First-principles data

HSE06@PBE gives a two-dimensional crystal of Bi2SeTe2 (space group R3m, rhombohedral) (3 layers) a calculated energy gap of 0.59 eV. Experimentally, bulk Bi2SeTe2 (R-3m) has a band gap of 0.3 eV.

DFT (LDA) gives substitutional titanium on the hafnium site (site 1 of 2) in Hf2MoSiC4 (space group P3m1, trigonal) (1 in 8) (remark: doubtful: it includes the strain energy of another functional's geometry) an energy of substitution of -0.14 eV.

RPBE predicts that a (001)-oriented BaSeS3 surface (space group P21/m, monoclinic) (6.8 Å film) has an ionization potential (IP) of 4.88 eV.

DFT-r2SCAN predicts that HfTaS3Se (space group P3m1) has a mean density of states in a window of roughly ±0.4 eV centred on EF of 0.303 states/eV per atom.

DFT-PBEsol predicts that a (110)-oriented intermetallic FeCoNi2 surface (space group Pmmm, orthorhombic) (6.0 Å film) has a mean density of states in a window of roughly ±0.2 eV centred on EF of 1.049 states/eV per atom, a spin polarization near the Fermi level of -64.95 % and a maximum local spin moment of 2.813 Bohr magnetons.

DFT-r2SCAN gives intermetallic CoFe (space group R-3m, rhombohedral) a mean density of states in a window of roughly ±0.2 eV centred on EF of 0.782 states/eV per atom, a Fermi-surface average of vF of 3.526 10⁵ m/s, a spin polarization near the Fermi level of -66.63 % and a maximum local spin moment of 2.910 Bohr magnetons. Experiment gives CoFe (Pm-3m) an ordered moment of 2.9 μB (for Fe, ordered alloy, neutron diffraction and magnetometer).

PBE0@PBE gives a (001) slab of AgReO4 (silver perrhenate) (space group I41/a, tetragonal) (5.8 Å film) an electron affinity (EA) of 4.35 eV.

DFT-PBE predicts that wurtzite gallium arsenide (space group P63mc, hexagonal) has a volume per atom of 24.0 Å³ per atom. Experiment gives GaAs (F-43m) a volume of 22.59 Å³/atom (diffraction).